DFT results

| Crystal | Symmetry | Case | measured | Method | Remark | Result |
|---|---|---|---|---|---|---|
| Na₄SeS | P4/mmm, no. 123 | - | - | PET-MAD-S 1.6+D3(BJ) (machine-learned potential) | - | mean lattice thermal conductivity at 300 K 5.026 W/(m K); lattice thermal conductivity across the c axis at 300 K 5.267 W/(m K); lattice thermal conductivity along the c axis at 300 K 4.543 W/(m K); mean lattice thermal conductivity at 300 K with a single isotope of each element 5.077 W/(m K) |
| Rb₂Mg₂AsBi | P4mm, no. 99 | - | - | r2SCAN | doubtful | mean lattice thermal conductivity at 300 K 2.191 W/(m K); lattice thermal conductivity across the c axis at 300 K 2.880 W/(m K); lattice thermal conductivity along the c axis at 300 K 0.812 W/(m K); mean lattice thermal conductivity at 300 K with a single isotope of each element 2.216 W/(m K) |
| InGaP2 | P-4m2 | 4 + 4 superlattice | - | PET-OMAD-S (machine-learned potential) | - | mean lattice thermal conductivity at 300 K 25.80 W/(m K); lattice thermal conductivity across the c axis at 300 K 29.38 W/(m K); lattice thermal conductivity along the c axis at 300 K 18.64 W/(m K); mean lattice thermal conductivity at 300 K with a single isotope of each element 26.41 W/(m K) |
| ZnGa₂GeN₄ | I4̄2m, no. 121 | +4.5% equibiaxial strain in (001) | - | r2SCAN | - | mean lattice thermal conductivity at 300 K 55.38 W/(m K); lattice thermal conductivity across the c axis at 300 K 54.57 W/(m K); mean lattice thermal conductivity at 300 K with a single isotope of each element 59.28 W/(m K) |
| Ag2InGaO4 | Pnnm | - | - | r2SCAN | doubtful | mean lattice thermal conductivity at 300 K 11.87 W/(m K); mean lattice thermal conductivity at 300 K with a single isotope of each element 11.95 W/(m K) |
| InGaSb₂ | P4̄m2, no. 115 | periodic 3/3 multilayer | Ga0.5In0.5Sb (alloy, F-43m): thermal conductivity = 0.053 W/(cm K), or 5.3 W/(m K) (polycrystal, 300 K) | PET-OMAD-S+D3(BJ) (machine-learned potential) | - | mean lattice thermal conductivity at 300 K 6.080 W/(m K); lattice thermal conductivity across the c axis at 300 K 6.738 W/(m K); lattice thermal conductivity along the c axis at 300 K 4.764 W/(m K); mean lattice thermal conductivity at 300 K with a single isotope of each element 6.120 W/(m K) |
| InAl₄N₅ | Imm2, no. 44 | -2% equibiaxial strain in (001) | - | PET-MAD-S 1.6 (machine-learned potential) | - | mean lattice thermal conductivity at 300 K 84.86 W/(m K); mean lattice thermal conductivity at 300 K with a single isotope of each element 85.21 W/(m K) |
| Ga₂BN₂P | Imm2, no. 44 | -1% uniaxial strain parallel to [001] | - | PET-MAD-S 1.6 (machine-learned potential) | - | mean lattice thermal conductivity at 300 K 81.34 W/(m K); mean lattice thermal conductivity at 300 K with a single isotope of each element 87.98 W/(m K) |
| chalcostibite CuSbS₂ | - | -1.2% equibiaxial strain in (100) | unstrained CuSbS2 (Pnma): thermal conductivity = 1.5 W/(m K) (300 K) | PET-OMat-S+D3(BJ) (machine-learned potential) | - | mean lattice thermal conductivity at 300 K 3.613 W/(m K); mean lattice thermal conductivity at 300 K with a single isotope of each element 3.628 W/(m K) |
| Ga₂AlPAs₂ | P3m1, no. 156 | +1.5% equibiaxial strain in (0001) | - | PET-OMat-S (machine-learned potential) | - | mean lattice thermal conductivity at 300 K 27.21 W/(m K); lattice thermal conductivity across the c axis at 300 K 29.82 W/(m K); lattice thermal conductivity along the c axis at 300 K 21.98 W/(m K); mean lattice thermal conductivity at 300 K with a single isotope of each element 27.61 W/(m K) |
| Hg2SnSiP4 | I-4 | - | - | PBEsol | doubtful | mean lattice thermal conductivity at 300 K 2.929 W/(m K); lattice thermal conductivity along the c axis at 300 K 2.528 W/(m K); mean lattice thermal conductivity at 300 K with a single isotope of each element 2.962 W/(m K) |
| 2H-WSe₂ | - | - | thermal conductivity = 2.45 W/(m K) (along c, 295 K, time-domain thermoreflectance), thermal conductivity = 40 W/(m K) (in the basal plane, 295 K, time-domain thermoreflectance), thermal conductivity = 2.2 W/(m K) (along c, 295 K, time-domain thermoreflectance) | PET-OMAD-S+D3(BJ) (machine-learned potential) | - | mean lattice thermal conductivity at 300 K 41.79 W/(m K); lattice thermal conductivity across the c axis at 300 K 60.19 W/(m K); lattice thermal conductivity along the c axis at 300 K 4.994 W/(m K); mean lattice thermal conductivity at 300 K with a single isotope of each element 45.97 W/(m K) |
| stannite-type Cu₂HgSnS₄ | - | - | - | PET-MAD-S 1.6 (machine-learned potential) | - | mean lattice thermal conductivity at 300 K 1.832 W/(m K); lattice thermal conductivity across the c axis at 300 K 2.006 W/(m K); lattice thermal conductivity along the c axis at 300 K 1.484 W/(m K); mean lattice thermal conductivity at 300 K with a single isotope of each element 1.845 W/(m K) |
| beta-cristobalite SiO₂ | I4̄2d, no. 122 | - | SiO2 (P3221): thermal conductivity = 7.2 W/(m K) (in the basal plane, 295 K, lock-in micro-thermography); SiO2 (amorphous, fused quartz glass): thermal conductivity = 1.4 W/(m K); SiO2 (quartz, P3121): thermal conductivity = 12.6 W/(m K) (single crystal, along c, 298 K) | r2SCAN | doubtful: two programs disagree under PBEsol | mean lattice thermal conductivity at 300 K 11.33 W/(m K); lattice thermal conductivity across the c axis at 300 K 11.60 W/(m K); lattice thermal conductivity along the c axis at 300 K 10.79 W/(m K); mean lattice thermal conductivity at 300 K with a single isotope of each element 11.35 W/(m K) |
| ZnCd₃O₄ | P4̄3m, no. 215 | - | - | PBEsol | - | mean lattice thermal conductivity at 300 K 10.39 W/(m K); mean lattice thermal conductivity at 300 K with a single isotope of each element 10.75 W/(m K) |
| MgZnSe2 | R3m | -1.5% biaxial strain in the (0001) plane | - | PET-OMat-S (machine-learned potential) | - | mean lattice thermal conductivity at 300 K 12.61 W/(m K); lattice thermal conductivity across the c axis at 300 K 12.97 W/(m K); lattice thermal conductivity along the c axis at 300 K 11.88 W/(m K); mean lattice thermal conductivity at 300 K with a single isotope of each element 13.30 W/(m K) |
| chalcopyrite CuInSe₂ | - | - | thermal conductivity = 3.7 W/(m K) (chalcopyrite, 300 K), thermal conductivity = 3.7 W/(m K) (298 K), thermal conductivity = 0.086 W/(cm K) (chalcopyrite) | PET-MAD-S 1.6+D3(BJ) (machine-learned potential) | - | mean lattice thermal conductivity at 300 K 5.633 W/(m K); lattice thermal conductivity across the c axis at 300 K 5.534 W/(m K); lattice thermal conductivity along the c axis at 300 K 5.831 W/(m K); mean lattice thermal conductivity at 300 K with a single isotope of each element 5.668 W/(m K) |
| MgSe | P4₂/mnm, no. 136 | +1.12% shear, axes [001] and [110] | - | PET-MAD-S 1.6 (machine-learned potential) | - | mean lattice thermal conductivity at 300 K 9.322 W/(m K); lattice thermal conductivity across the c axis at 300 K 8.268 W/(m K); lattice thermal conductivity along the c axis at 300 K 11.43 W/(m K); mean lattice thermal conductivity at 300 K with a single isotope of each element 9.758 W/(m K) |
| In8P7As | F-43m | - | - | PBEsol | doubtful | mean lattice thermal conductivity at 300 K 38.18 W/(m K); mean lattice thermal conductivity at 300 K with a single isotope of each element 38.34 W/(m K) |
| Al₈NP₇ | P4̄m2, no. 115 | at 6 GPa | - | PET-MAD-S 1.6 (machine-learned potential) | - | mean lattice thermal conductivity at 300 K 67.60 W/(m K); lattice thermal conductivity across the c axis at 300 K 67.55 W/(m K); lattice thermal conductivity along the c axis at 300 K 67.68 W/(m K); mean lattice thermal conductivity at 300 K with a single isotope of each element 67.60 W/(m K) |
| In₂BP₃ | I4̄m2, no. 119 | -1.5% uniaxial strain parallel to [001] | - | PET-OMAD-S (machine-learned potential) | - | mean lattice thermal conductivity at 300 K 13.66 W/(m K); lattice thermal conductivity across the c axis at 300 K 15.75 W/(m K); mean lattice thermal conductivity at 300 K with a single isotope of each element 13.74 W/(m K) |
| AlB2N3 | I-4m2 | at 12 GPa | - | PET-MAD-S 1.6 (machine-learned potential) | - | mean lattice thermal conductivity at 300 K 267.9 W/(m K); lattice thermal conductivity across the c axis at 300 K 309.3 W/(m K); mean lattice thermal conductivity at 300 K with a single isotope of each element 289.6 W/(m K) |
| MgAg₂SnTe₄ | I4̄2m, no. 121 | - | - | PET-OMAD-S (machine-learned potential) | - | mean lattice thermal conductivity at 300 K 1.283 W/(m K); lattice thermal conductivity across the c axis at 300 K 1.344 W/(m K); lattice thermal conductivity along the c axis at 300 K 1.161 W/(m K); mean lattice thermal conductivity at 300 K with a single isotope of each element 1.292 W/(m K) |
| AlBNP | P3m1, no. 156 | -3% uniaxial strain parallel to [11̄00] | - | PET-MAD-S 1.6 (machine-learned potential) | - | mean lattice thermal conductivity at 300 K 213.5 W/(m K); lattice thermal conductivity across the c axis at 300 K 250.2 W/(m K); lattice thermal conductivity along the c axis at 300 K 140.2 W/(m K); mean lattice thermal conductivity at 300 K with a single isotope of each element 218.8 W/(m K) |